## L12 YPt3 (Pm-3m)
r2SCAN+SOC results
volume: 17 Å³ per atom
lab value: volume 16.93 Å³/atom (diffraction)

## ordered Mg0.5Zn0.5O (#156)
SevenNet-l3i5 (machine-learned potential) results
volume: 12 Å³ per atom

## CdMnGeO4 (#74), +2.4% biaxial strain in the (001) plane
DFT (PBEsol) results
volume: 12 Å³ per atom

## Ba3ZrTi2O9 (#123)
PET-OMAD-S (machine-learned potential) results
volume: 13 Å³ per atom